ordered BaZr0.5Ti0.5O3 [P4/mmm], +1% [001] uniaxial strain by r2SCAN => a 5.771 Å, unit-cell edge length c 4.168 Å, mass per unit volume 6.097 g/cm3, average nearest-neighbor distance 2.190 Å, distance from barium to the closest atom in its first coordination shell 2.886 Å, largest Ba–ligand distance in the first coordination shell 2.917 Å
B2 RhFe [Pm-3m] by PBEsol (remark: doubtful) => polarization-averaged intraband plasma energy 5.904 eV
Au1 Th1 [Cmcm], (001) in-plane biaxial strain of +3% by PBEsol (remark: doubtful) => ⟨v_F⟩ 3.472 10⁵ m/s
Ga1 Mg1 Ni2 [Fm-3m] by LDA => electronic density of states near the Fermi level (within about 0.2 eV) 0.568 states/eV per atom, ⟨v_F⟩ 5.628 10⁵ m/s, polycrystalline shear modulus in the Voigt-Reuss-Hill approximation 52.02 GPa, aggregate Young's modulus Y (VRH) 140.3 GPa, elastic constant C11 176.7 GPa, elastic constant C12 144.1 GPa
cubic Laves phase ZrZn2 by PBEsol => V/N 16 Å³/atom [expt.: volume 16.86 Å³/atom (diffraction)]
In1 La1 Sr2 [Fm-3m] by revPBE (remark: doubtful: it includes the strain energy of another functional's geometry) => enthalpy of formation 0.1 eV per atom
Co1 O6 Sn2 Ta1 [Fm-3m] by WC (remark: doubtful) => electron effective mass m* 0.57 m0
Ga3 Hf3 Nb2 [P63/mcm] by LDA => a 7.778 Å, unit-cell edge length c 5.341 Å, mass per unit volume 11.04 g/cm3, average nearest-neighbor distance 2.691 Å [expt.: a = 7.879, c = 5.447 Å (diffraction)]